First-principles data

crystal & space group & system & functional & remark & result & lab value \\
\hline
rhombohedral Tl4MnSnF12 & R-3m & at 4 GPa & DFT-PBEsol & - & volume 15 Å³ per atom & - \\
tetragonal Hf2TiRu & P4/mmm & -0.75% isotropic strain within the (001) plane & rVV10 & - & density of states within about 0.2 eV of the Fermi level 1.259 states/eV per atom; mean Fermi velocity 2.919 10⁵ m/s & - \\
orthorhombic Al5N3PAs & C222 & - & M06-SX & - & computed band gap 1.0 eV & - \\
N-Nb2O5 & C2/m & -3.6% biaxial strain in the (001) plane & r2SCAN+D3(BJ)-ATM & doubtful: the cell isn't fully relaxed & computed band gap 2.4 eV & unstrained Nb2O5 (U3O8 type): band gap = 3.3 eV \\
rhombohedral W4Mo3 & R-3m & - & r2SCAN+rVV10 & - & density of states within about 0.2 eV of the Fermi level 0.461 states/eV per atom & - \\
orthorhombic Mo3B4 & Immm & - & DFT (LDA) & - & computed band gap 0.0 eV & - \\
orthorhombic Nb2Pt2GeSi & Pmc21 & - & DFT (r2SCAN) & - & volume 16 Å³ per atom & - \\
cubic K2ZrTaC6 & Fm-3m & - & hybrid DFT (HSE06) & - & energy of formation 1.8 eV per atom & - \\
tetragonal CsNa2AsSe4 & I-42m & - & PET-MAD-S 1.6+D3(BJ) (machine-learned potential) & - & volume 31 Å³ per atom & - \\
cubic CaAlBr6 & Fm-3m & - & DFT (r2SCAN) & - & volume 38 Å³ per atom & - \\
cubic V6PdPt & Pm-3 & same cell size and shape as Ta6PdPt & OFR2 & - & density of states within about 0.2 eV of the Fermi level 1.736 states/eV per atom & - \\
tetragonal Ni2AuAl & P4/mmm & - & MACE-MPA-0 (machine-learned potential) & - & lowest optical phonon at the zone centre (negative if imaginary) 112.7 cm⁻¹ & - \\
monoclinic ordered SnSe0.5Te0.5 & Cm & - & r2SCAN+rVV10 & - & shortest distance from Te to its first shell of neighbours 2.974 Å; longest distance from Te to its first shell of neighbours 3.379 Å & - \\
trigonal HfPt2S2Se4 & P3m1 & at 1.5 GPa & HSE06+D3 & - & lattice constant a 3.652 Å; lattice constant c 16.18 Å; density 8.428 g/cm³; mean distance to the nearest neighbour 2.491 Å; shortest distance from S to its first shell of neighbours 2.409 Å; longest distance from S to its first shell of neighbours 2.520 Å & - \\
orthorhombic Hf5Pb & Cmmm & - & HSEsol & - & density of states within about 0.2 eV of the Fermi level 0.541 states/eV per atom & - \\
tetragonal TiNi2Ga & P4/mmm & - & DFT-PBEsol & - & energy of formation -0.5 eV per atom & TiNi2Ga (Fm-3m): formation enthalpy = -170 kJ/mol, or -0.441 eV per atom (give or take 0.023, by high-temperature direct reaction calorimetry) \\